DFT results

Task: estimate the r²SCAN result for Ni$_2$Pd in Pnma, No. 62.
Answer: volume per atom 12 A^3/atom

Q: What does r²SCAN give for La$_5$CuS$_8$ in I-4, No. 82?
A: The volume per atom is 23 A^3/atom.

Task: estimate the r²SCAN result for CuBe$_2$GaS$_4$ in I-42m, No. 121.
Answer: volume per atom 16 A^3/atom

Q: What does r²SCAN give for CoPt$_9$Ga$_2$ in P4/mmm, No. 123?
A: The volume per atom is 15 A^3/atom.

Q: What does r²SCAN give for kappa-Hf$_9$Mo$_4$Co?
A: The volume per atom is 19 A^3/atom.

Task: estimate the r²SCAN result for AcBiO4 in P21/c.
Answer: volume per atom 16 A^3/atom

Q: What does r²SCAN give for Hf$_3$NbFe$_2$ in P4/mmm, No. 123?
A: The volume per atom is 17 A^3/atom.

Task: estimate the r²SCAN result for Na(O$_2$)$_4$ in R-3m, No. 166.
Answer: volume per atom 15 A^3/atom

In the lab, Tm4Ni2InGe4 (C2/m) shows a volume of 19.06 Å³/atom (293 K, diffraction).
Task: estimate the r²SCAN result for Tm4Ni2InGe4 in C2/m.
Answer: volume per atom 19 A^3/atom

Q: What does r²SCAN give for Rb$_2$TlSbO$_4$ in I-4, No. 82?
A: The volume per atom is 22 A^3/atom.

Q: What does r²SCAN+U+rVV10 give for manganese(III) chloride in P-1, No. 2?
A: The volume per atom is 23 A^3/atom.

Task: estimate the r²SCAN result for Zr6Ni16Ga7 in Fm-3m.
Answer: volume per atom 13 A^3/atom

Q: What does r²SCAN give for Ca$_5$CdO$_6$ in C2/m, No. 12?
A: The volume per atom is 14 A^3/atom.

Task: estimate the r²SCAN result for La$_2$Ag$_{12}$Al$_5$ in R-3m, No. 166.
Answer: volume per atom 19 A^3/atom

Q: What does r²SCAN give for Sc$_2$RhAl$_8$ in P4/mmm, No. 123?
A: The volume per atom is 17 A^3/atom.

Q: What does r²SCAN give for Ba$_7$EuIr$_2$O$_{12}$ in R32, No. 155?
A: The volume per atom is 17 A^3/atom.